First-principles data

DFT (PBEsol) gives Ca1 Cr1 F4 (space group No. 140) (spins antiparallel between neighbouring (101) planes) a volume of 12.8 Å³/atom.

PET-OMAD-S (machine-learned potential) predicts that Sc2InN3 (space group P-3m1) (+1% biaxial strain in the (10-10) plane) has a volume of 11.8 Å³/atom.

DFT (PBE) predicts that Gd3TiC (space group Pm-3m) has a magnetization M of 5.08 μB/atom.

DFT (PBEsol) gives Al3 La2 O9 Y1 (space group No. 65) (+1.6% (001) biaxial strain) a lattice parameter a of 5.378 Å, a cell parameter along the b axis of 16.12 Å, a lattice parameter c of 3.699 Å, a calculated density of 6.129 g/cc, a ⟨dNN⟩ of 2.030 Å and a d_min(Al–first shell) of 1.850 Å.

DFT (PBE) predicts that rock-salt LaSb (space group No. 225) (+1% (001) biaxial strain) has a volume of 35.7 Å³/atom. Experimentally, unstrained LaSb (Fm-3m) has a volume of 34.35 Å³/atom (diffraction).

DFT (PBE) predicts that ordered Hf₀.₂₅Zr₀.₇₅O₂ (space group No. 115) (+3.6% uniaxial deformation along [001], cell otherwise fixed) has a calculated electronic band gap of 4.22 eV.

PET-OMat-S (machine-learned potential) gives Au1 Mn2 Ni1 Sb2 (space group No. 160) a heat of formation of -0.09 eV atom⁻¹.

MACE-MPA-0 (machine-learned potential) gives ordered In₀.₇₅Ga₀.₂₅Se (space group No. 65) (-1.5% uniaxial strain parallel to [001]) a volume of 25.3 Å³/atom.

PBE0@PBE predicts that a nanosheet of Bi5 Sb1 Se1 Te8 has a calculated electronic band gap of 1.76 eV.

PBE+D3(BJ) gives Ca2MgZn3O6 (space group R3) (-3% biaxial strain in the (0001) plane) a hole effective mass (harmonic mean over directions) of 1.862 m0.

DFT (PBEsol) gives ordered W₀.₆Mo₀.₄ (space group No. 69) (-2% (001) biaxial strain) (remark: doubtful) an E_strain of 21.70 meV atom⁻¹.

DFT (PBEsol) predicts that ordered Ga₀.₇₅Al₀.₂₅P (space group No. 8) has a volume of 20.2 Å³/atom.

GFN1-xTB (tight binding) gives Ge2Si3 (space group Cm) (-3% biaxial strain in the (010) plane) a volume of 22.1 Å³/atom.

r2SCAN meta-GGA gives Hf1 O9 Pb3 Ti2 (space group No. 65) (remark: doubtful) an electron effective mass of 0.79 m0.

r2SCAN meta-GGA gives RbKNb2O6 (space group P4/mmm) (remark: doubtful) a hole effective mass (harmonic mean over directions) of 1.467 m0.

PBE+D3(BJ) predicts that Mg1 Pb1 (space group No. 123) (+3.6% (001) biaxial strain) has a volume of 25.1 Å³/atom.

rev-vdW-DF2 gives ordered SnS₁.₅Te₀.₅ (space group No. 156) (+2.4% biaxial (0001) strain at constant perpendicular cell length) an electronic density of states near the Fermi level (within about 0.4 eV) of 0.248 states/eV per atom.

DFT (PBE) predicts that Ge1 N8 Si3 Sn2 (space group No. 5) has a lattice parameter a of 9.722 Å, a cell parameter along the b axis of 6.924 Å, a lattice parameter c of 6.826 Å, a calculated density of 5.103 g/cc, a ⟨dNN⟩ of 1.804 Å and an angle β between the conventional lattice vectors a and c of 134.2 degrees.

DFT (PBEsol) gives Fe5 Mn1 Ni6 (space group No. 123) (-2% (001) biaxial strain) a lattice parameter a of 2.410 Å, a lattice parameter c of 21.65 Å, a calculated density of 9.062 g/cc, a ⟨dNN⟩ of 2.410 Å, a d_min(Mn–first shell) of 2.410 Å and a first-shell Mn bond distance (max.) of 2.462 Å.

PBE+D3(BJ) predicts that Hf1 S1 Se1 (space group No. 10) (+1.5% (100) biaxial strain) has a volume of 23.5 Å³/atom.

DFT-LDA predicts that Pt2PdNiSi4 (space group Pm) (remark: doubtful: it includes the strain energy of another functional's geometry) has a heat of formation of -0.66 eV atom⁻¹.

SCAN gives Hg3Sb (space group Pmmm) (at 8 GPa) an electronic density of states near the Fermi level (within about 0.2 eV) of 0.403 states/eV per atom and a mean Fermi velocity ⟨vF⟩ of 9.920 10⁵ m/s.

r2SCAN meta-GGA predicts that rock-salt SnS (space group No. 225) has an aggregate compressional wave velocity VP of 4.494 km s⁻¹, a polycrystalline transverse sound velocity of 2.555 km s⁻¹ and a ΘD (elastic) of 291.1 K. In experiments on SnS (Pnma), the longitudinal speed of sound is 3715 m/s (ultrasonic pulse echo), the transverse speed of sound is 1701 m/s (ultrasonic pulse echo) and the Debye temperature is 190 K (effective lattice temperature seen by Sn, high-temperature region, 119Sn Mössbauer recoil-free fraction).

RPBE predicts that wurtzite AlAs has a volume of 24.1 Å³/atom. In the lab, AlAs (F-43m) shows a volume of 22.67 Å³/atom (diffraction).

SevenNet-0 (machine-learned potential) predicts that Al2 Pb1 Se6 Zr1 (space group No. 121) has a volume of 22.9 Å³/atom.

DFT (PBE) predicts that Al4 O8 Sn1 Zn1 (space group No. 12) has an electron effective mass of 0.61 m0.

DFT-LDA gives C2 Hf1 Si1 (space group No. 186) an electron effective mass of 0.31 m0.

r2SCAN meta-GGA gives B6 Mg2 W1 (space group No. 191) an electronic density of states near the Fermi level (within about 0.2 eV) of 0.225 states/eV per atom.

DFT (PBE) gives cubic perovskite BaTiO₃ (strained +3.6% in shear between [001] and [110]) a ⟨dNN⟩ of 2.170 Å, a d_min(Ti–first shell) of 2.011 Å and a first-shell Ti bond distance (max.) of 2.011 Å.

PBE+U predicts that Cs1 F8 K1 Mn2 (space group No. 85) has a heat of formation of -2.96 eV atom⁻¹.

DFT (PBE) gives Ge1 Si2 (space group No. 119) (+1% uniaxial strain parallel to [001]) (remark: without LO-TO splitting) an ω_max(Γ) of 466 1/cm.

DFT (PBE) gives ordered Mg₀.₄Zn₀.₆O (space group No. 166) (+1% uniaxial strain parallel to [112̄0]) a volume of 10.0 Å³/atom.